Calculated properties

Formula, Symmetry, Case, Theory, Remark, Result, measured
Cs2ZnO2, "Ibam, orthorhombic", -, PBEsol, -, volume 22 Å³/atom, -
barium aluminum niobate, "Fm-3m, cubic", -, PBEsol, without LO-TO splitting, highest zone-center phonon frequency 760 cm-1, -
Y6WO12, R-3, -1.5% biaxial strain in the (11-20) plane, PBEsol, -, volume 13 Å³/atom, unstrained Y6WO12 (R-3): volume 13.45 Å³/atom (diffraction)
LaMnFeGe2, "I-4m2, tetragonal", -, r2SCAN, -, density 6.863 g/cm³; mean distance to the nearest neighbour 2.668 Å; lattice constant a 4.164 Å; lattice constant c 11.02 Å; mean distance from the Ge site to its 4 nearest neighbours 2.528 Å, -